Simulation summary

Formula & Space group & Case & Functional & Remark & Bulk elastic modulus [GPa] & expt. \\
\hline
fcc gold & - & - & r2SCAN meta-GGA & - & 155 & bulk modulus = 171 GPa (fcc, 298 K, from elastic constants) \\
wurtzite indium arsenide & - & - & PET-OMat-S+D3(BJ) (machine-learned potential) & - & 53 & InAs (F-43m): bulk modulus = 58.4 GPa \\
diamond-cubic Ge & Fd-3m & - & DFT (PBEsol) & - & 68 & bulk modulus = 77 GPa (298 K) \\
GaAl₂As₃ & P3m1 & - & PET-MAD-S 1.6 (machine-learned potential) & - & 67 & - \\
PbSiC₂ & I4̄2d & cell parameters taken from SnSiC₂ & DFT (PBE) & - & 190 & - \\
FeS2 & Pnnm & on the lattice of FeSe2 & DFT (PBEsol) & - & 53 & unstrained FeS2 (pyrite, Pa-3): bulk modulus = 147 GPa (single crystal, 298 K, derived from single-crystal elastic constants) \\
wurtzite indium nitride & P6₃mc & - & rev-vdW-DF2 & - & 124 & bulk modulus = 144 GPa (wurtzite, X-ray diffraction) \\
AlRuO3 & Pm-3m & - & revPBE & not the ground state & 170 & - \\
ZrPtS₄ & P2/c & - & PBE+D3(BJ) & - & 38 & - \\
Mg2Cd2Se3Te & Cm & - & PET-OMat-S (machine-learned potential) & - & 42 & - \\
body-centered cubic niobium & - & - & DFT (PBE) & - & 171 & bulk modulus = 170.3 GPa (bcc) \\
AlB2-type TaB2 & P6/mmm & - & DFT (PBEsol) & - & 319 & bulk modulus = 336.3 GPa (AlB2-type hexagonal, powder, equation of state from high-pressure X-ray diffraction) \\
Sc₄C₃N & Pm3̄m & - & MACE-MPA-0 (machine-learned potential) & - & 154 & - \\
Sn2Ge5C & P3m1 & - & MACE-MPA-0 (machine-learned potential) & - & 54 & - \\
Al₂InGaO₆ & R3 & - & DFT (PBEsol) & - & 211 & - \\
ruthenium diphosphide & Pnnm & cell parameters taken from RuAs₂ & PET-MAD-S 1.6+D3(BJ) (machine-learned potential) & - & 157 & - \\
Mg₅S₄Te & I4̄m2 & - & PET-OMat-S (machine-learned potential) & - & 49 & - \\
ZrVF₆ & Fm3̄m & - & r2SCAN meta-GGA & - & 85 & - \\
bcc iron & Im3̄m & - & DFT (PBE) & - & 189 & bulk modulus = 170 GPa (α) \\
diamond cubic Si & Fd-3m & - & DFT (PBEsol) & - & 94 & bulk modulus = 97.7 GPa \\
VMoC2 & P4/mmm & on the lattice of VNbC2 & PET-MAD-S 1.6 (machine-learned potential) & - & 229 & - \\
SrBaRhO4 & I4mm & - & MACE-MPA-0 (machine-learned potential) & - & 99 & - \\
aluminum phosphate & I4̄ & - & MACE-MPA-0 (machine-learned potential) & - & 23 & AlPO4 (α-quartz type, P3121): bulk modulus = 29.3 GPa (298 K, adiabatic, Hill average from single-crystal constants, ultrasonic pulse) \\
NiHfF₆ & Fm3̄m & - & PET-OMat-S (machine-learned potential) & - & 87 & - \\
BeHg₂Cd₂Te₅ & R3m & - & PET-OMAD-S (machine-learned potential) & - & 43 & - \\
gallium oxide & P3̄m1 & - & DFT (PBE) & - & 51 & Ga2O3 (C2/m): bulk modulus = 182.6 GPa (single crystal, resonant ultrasound spectroscopy) \\
Y₅GaN₆ & P6̄m2 & - & r2SCAN meta-GGA & - & 136 & - \\
chalcopyrite ZnGeAs2 & I-42d & - & SevenNet-0 (machine-learned potential) & - & 58 & - \\
GaB₃P₄ & P4̄3m & - & DFT (PBE) & - & 131 & - \\
Ti3InN4 & Pm-3m & on the lattice of Hf3InN4 & DFT (PBE) & - & 108 & - \\
TiN & Fm-3m & on the lattice of ScN & DFT (PBEsol) & - & 129 & unstrained TiN (Fm-3m): bulk modulus = 282 GPa (powder, radial X-ray diffraction in a diamond-anvil cell at 54.7 degrees) \\
wurtzite boron phosphide & P6₃mc & - & PET-OMAD-S (machine-learned potential) & - & 162 & BP (zinc blende, F-43m): bulk modulus = 173 GPa (elastic measurements) \\